According to PBE, monoclinic InGaAlN₃ (Cm) has an average volume per atom of 12.9 Å³ per atom.

At the PET-OMat-S (machine-learned potential) level, monoclinic RuPtNi₂Si₄ (Pm) shows an average volume per atom of 13.4 Å³ per atom.

At the PBE level, orthorhombic ordered Al₀.₅In₀.₂₅Ga₀.₂₅Te (I222) shows an average volume per atom of 30.2 Å³ per atom.

At the MACE-MPA-0 (machine-learned potential) level, V2MnCo (P4/mmm) shows an average volume per atom of 12.0 Å³ per atom.

According to PBE, Zr2RuFeSe2 (R3m) has an average volume per atom of 17.8 Å³ per atom.

At the SevenNet-l3i5 (machine-learned potential) level, hexagonal molybdic oxide (MoO₃) (P6/mmm) shows an average volume per atom of 15.5 Å³ per atom. In experiments on MoO3 (Pnma), the volume is 12.69 Å³/atom (diffraction).

At the r²SCAN level, NiTiO3 (R3c) (remark: not the ground state) shows an average volume per atom of 10.0 Å³ per atom. Experiment gives NiTiO3 (R-3) a volume of 10.11 Å³/atom (diffraction).

At the revPBE level, heazlewoodite (nickel subsulphide) shows an average volume per atom of 13.9 Å³ per atom. Experimentally, Ni3S2 (R32) has a volume of 13.60 Å³/atom (diffraction).